Simulation summary

Hf2S3Se (space group P3m1), +3% biaxial strain in the (0001) plane, other dimensions held / hybrid DFT (HSE06) / calculated electronic band gap 1.69 eV
rutile SnO2 (space group P42/mnm), -3% uniaxial strain along [001], other dimensions held / GLLB-SC / calculated electronic band gap 3.52 eV; vs experiment: unstrained SnO2 (P42/mnm): band gap 3.6 eV (bulk)
ordered Zr₀.₅Ti₀.₅O₂ (space group P2/c) / DFT (PBEsol) / calculated electronic band gap 2.77 eV; vs experiment: Zr0.5Ti0.5O2 (alloy, Pbcn): band gap 3.65 eV (diffuse reflectance at room temperature)
Li₃BiS₃ (space group R3c), at 20 GPa / DFT (PBEsol) / calculated electronic band gap 1.65 eV
SrHfO₃ (space group Imma) / DFT (PBEsol) / calculated electronic band gap 3.98 eV; vs experiment: SrHfO3 (cubic perovskite, Pm-3m): band gap 6.1 eV
NaLiNb₂O₆ (space group R3), +2% biaxial strain in the (0001) plane / DFT (LDA) / calculated electronic band gap 3.03 eV
Sc2GaAl2Sb5 (space group Imm2) / DFT (PBE) / calculated electronic band gap 0.76 eV
ZrO₂ (space group I4/m) / HSE03 / calculated electronic band gap 5.24 eV; vs experiment: ZrO2 (phase not stated): band gap 5.8 eV